Calculated properties

Calculations on monoclinic Al5Cu2Ni3 (space group C2/m) with DFT (PBE) yield a DOS near EF (about ±0.4 eV) of 0.346 states/eV per atom and a formation energy referenced to the C2/m phases of AlCu and AlNi of -19.74 meV/atom.

Calculations on a neutral Sc vacancy (V_Sc) in tetragonal Sc2InN3 (space group I4/mmm) (30-atom cell) with DFT (r2SCAN) (remark: doubtful: the moment doesn't fit the electron count, so bands are partly filled on this k-mesh) yield a net spin magnetic moment per cell of 2.274 μB and a highest spin magnetic moment among all atomic sites of 0.287 μB.

With DFT (LDA), we obtain for rhombohedral Li16Nb2N8O (space group R-3) a calculated largest gap near EF of 3.386 eV and a calculated E_LUMO − E_HOMO of 3.386 eV.

Calculations on hexagonal molybdenum monophosphide (space group P-6m2) with AM05 yield a DOS near EF (about ±0.2 eV) of 0.386 states/eV per atom and a ⟨vF⟩ of 6.277 10⁵ m/s.

With hybrid DFT (HSE06), we obtain for a two-dimensional (2D) nanosheet of Hf2Sn2TeS3Se4 an IP of 6.39 eV.

Calculations on cubic SnOS(001) surface (space group P213) (5.7 Å film) with DFT (PBEsol) yield a specific surface energy of 0.39 J/m^2.

Calculations on hexagonal La2Zn6Sn3 (space group P-62m) with DFT (PBEsol) yield a DOS near EF (about ±0.4 eV) of 0.222 states/eV per atom.

Calculations on a S atom occupying a Cl lattice site (S_Cl) in rhombohedral rubidium chloride (space group R-3m) (under +1% of biaxial strain in the (111) plane, 1 in 16) with DFT (PBE) (remark: doubtful) yield a highest spin magnetic moment among all atomic sites of 0.787 μB.

With DFT (PBE), we obtain for trigonal Rb2LiFeF6 (space group P-3m1) (remark: without LO-TO splitting) a top zone-centre optical mode of 551 1/cm.

Calculations on rhombohedral MgZnO2(11-20) surface (space group R3m) (4.9 Å film) with DFT (PBE) yield a specific surface energy of 1.12 J/m^2.

With DFT (PBEsol), we obtain for hexagonal cobalt monoaluminide(11-20) surface (space group P-6m2) (4.1 Å film) a DOS near EF (about ±0.2 eV) of 1.300 states/eV per atom and a highest spin magnetic moment among all atomic sites of 1.067 μB.

Calculations on tetragonal ScAg2(100) surface (space group I4/mmm) (7.1 Å film) with DFT (PBEsol) (remark: doubtful: it includes the strain energy of another functional's geometry) yield a specific surface energy of 1.60 J/m^2.

With HSE06@PBE, we obtain for β-gallium sesquioxide(100) surface (space group C2/m) (17.9 Å film) an EA of 4.41 eV. Experimentally, it has an electron affinity of 4 eV (single crystal, (100) face, photoemission spectroscopy).

Calculations on orthorhombic CoNiCu(010) surface (space group Imm2) (8.8 Å film) with optB88-vdW yield a work function of 4.74 eV.

Calculations on neutral antisite Hf on the Ta sublattice (Hf_Ta) (site 1 of 2) in rhombohedral HfTa3C4 (space group R-3m) (32-atom cell) with optB88-vdW yield a DOS near EF (about ±0.4 eV) of 0.286 states/eV per atom.

Calculations on a sheet of TiSnSe4 with DFT (r2SCAN) yield a DOS near EF (about ±0.4 eV) of 0.212 states/eV per atom.

With PET-OMat-S (machine-learned potential), we obtain for an Ir atom occupying a Pt lattice site (Ir_Pt) (site 2 of 2) in monoclinic PtPdGeSi (space group Pm) (1 in 8) an energy of substitution of 0.04 eV.

Calculations on a two-dimensional (2D) nanosheet of 4H-plumbous iodide (3 layers) with r²SCAN+rVV10 yield a cleaving energy of 0.19 J/m^2.

Calculations on monoclinic InGaS3(100) surface (space group C2/m) (8.0 Å film) with DFT (PBEsol) yield an EA of 5.29 eV.

With rev-vdW-DF2, we obtain for Ge2Si (space group Pmn21) a calculated minimum direct band gap of 0.524 eV.

Calculations on orthorhombic WMoN2(100) surface (space group Imm2) (4.3 Å film) with DFT (PBE) yield a work function of 4.24 eV.

With PBE+D3(BJ), we obtain for a two-dimensional (2D) nanosheet of monoclinic germanium monophosphide (space group C2/m) (1 layer) a cleaving energy of 0.51 J/m^2.

Calculations on orthorhombic TiPdSi2(010) surface (space group Pmc21) (9.5 Å film) with DFT (LDA) yield a calculated band-gap energy of 0.00 eV.

Calculations on the (010) surface of SnGeSiN4 (space group P21/m) (7.8 Å film) with PBE+D3(BJ) yield an EA of 5.25 eV.

Calculations on trigonal Sn4C3Ge(11-20) surface (space group P3m1) (3.8 Å film) with DFT (PBE) yield an IP of 4.76 eV.

Calculations on the (001) surface of stishovite (SiO2) (space group P42/mnm) (6.7 Å film) with PBE+D3(BJ) (remark: doubtful: it includes the strain energy of another functional's geometry) yield a specific surface energy of 3.11 J/m^2. When SiO2 (amorphous) is measured, the mean surface energy is 0.26 J/m² (296 K, total surface energy (enthalpy), heat of solution).

With DFT (PBEsol), we obtain for a two-dimensional (2D) nanosheet of monoclinic Ge2SSe (space group P21/m) (1 layer) an EA of 3.45 eV.

With DFT (PBE), we obtain for cubic gold (space group Fm-3m) a DOS near EF (about ±0.4 eV) of 0.312 states/eV per atom, a Drude ħω_p (rms average over x, y and z) of 8.765 eV and a ⟨ρλ⟩ (orientational average) of 8.633 10⁻¹⁶ Ω m². Experimentally, it has a plasma energy of 8.6 eV (Drude fit to optical data).

Calculations on tetragonal SrAuSi3(100) surface (space group I4mm) (4.4 Å film) with PET-OMat-S (machine-learned potential) yield a specific surface energy of 0.65 J/m^2.

With DFT (PBEsol), we obtain for tetragonal PtNiSi (space group I-4m2) a volume of 13.7 Å³/atom.

Calculations on L12 PdNi3(111) surface (space group Pm-3m) (6.3 Å film) with DFT (PBE) yield a mean NN distance of 2.518 Å, a separation of the film's two opposite outermost atomic planes of 4.294 Å and a minimum nearest-neighbour distance of 2.496 Å.

Calculations on a S atom occupying a Te lattice site (S_Te) in 2H-molybdenum(IV) telluride (space group P63/mmc) (1 in 16) with rev-vdW-DF2 yield an energy of substitution of -0.99 eV.